Simulation summary

Compound, Space group, Case, experimental value, Theory, Volume [Å³/atom]
Hf2Nb2CrN5, No. 160, -3% biaxial strain in the (0001) plane, -, DFT (PBEsol), 10
tetragonal Ruddlesden-Popper Sr3Hf2O7, -, at 7.5 GPa, -, PET-MAD-S 1.6 (machine-learned potential), 14
3R-tungsten disulfide, -, -, volume 17.74 Å³/atom (diffraction), DFT-LDA, 17
NiCu, Cmmm, at 12 GPa, -, EAM (force field), 11
CaAg5, No. 191, -, -, MACE-MPA-0 (machine-learned potential), 22
L12 tantalum trialuminide, -, -, "TaAl3 (I4/mmm): volume 15.75 Å³/atom (293 K, diffraction)", SevenNet-0 (machine-learned potential), 16
InAl2Sb3, No. 1, +1.5% uniaxial strain along [001], -, r2SCAN+D3(BJ)-ATM, 31
Cr6C5, No. 12, -, -, PET-OMat-S (machine-learned potential), 9
Ge (germanium), No. 139, -, "Ge (Fd-3m): volume 22.64 Å³/atom (298 K, diffraction)", Tersoff (force field), 24
BaSr2Ti3O9, No. 123, -, -, rigid-ion Morse (force field), 12
TiSi (titanium monosilicide), No. 225, -, -, r2SCAN meta-GGA, 16
SiO2 (silica), No. 180, -1% biaxial strain in the (10-10) plane, unstrained SiO2 (P6222): volume 13.23 Å³/atom (diffraction), MACE-MPA-0 (machine-learned potential), 14
CaAl2HfO6, R32, at 7.5 GPa, -, CHGNet 0.3.0+D3(BJ) (machine-learned potential), 9
stannite Cu2HgSnS4, -, -, -, DFT (PBEsol), 21
face-centered cubic silver, -, -, volume 16.87 Å³/atom (diffraction), rSCAN, 17
SnPtSe4, P2/m, -, -, PBE+D3(BJ), 22